Simulation summary

Q: What does PET-OMat-S (machine-learned potential) give for the Mn-Fe-Pd compound Mn₂Fe₂Pd₃ (Imm2) (+6.75% shear strain between [100] and [010])?
A: The strain energy E_s is 19.81 meV atom⁻¹ and the shearing stress is 6.912 GPa.

Q: What does r2SCAN give for the barium magnesium fluoride Ba₂MgF₆ (I4/mmm) (+0.75% shear strain between [001] and [100])?
A: The strain energy E_s is 0.099 meV atom⁻¹ and the shearing stress is 0.311 GPa.

Task: estimate the r2SCAN result for the scandium gallium niobium oxide ScGaNb₂O₈ (P1̄) (+3% biaxial strain in the (010) plane).
Answer: volume per atom 11.5 Å³ per atom

Experiment gives unstrained CuCNS (Pbca) a volume of 16.53 Å³/atom (diffraction).
Q: What does PET-OMat-S (machine-learned potential) give for beta-CuCNS (R3m) (-2% biaxial strain in the (10-10) plane)?
A: The volume per atom is 17.2 Å³ per atom.

Q: What does MACE-MPA-0 (machine-learned potential) give for BaNa₂SiS₃Se (P1) (remark: without LO-TO splitting)?
A: The top zone-centre optical mode is 491 1/cm.

Task: estimate the LDA result for Zr₃TeS₅ (P31m) (remark: doubtful: it includes the strain energy of another functional's geometry).
Answer: heat of formation -1.54 eV per atom

Q: What does r2SCAN give for the magnesium cobalt platinum boride MgCoPt₂B (P4/mmm)?
A: The heat of formation is -0.36 eV per atom.

Q: What does r²SCAN+SOC give for the platinum aluminum silicide PtAl₄Si (P4/mmm)?
A: The volume per atom is 17.4 Å³ per atom.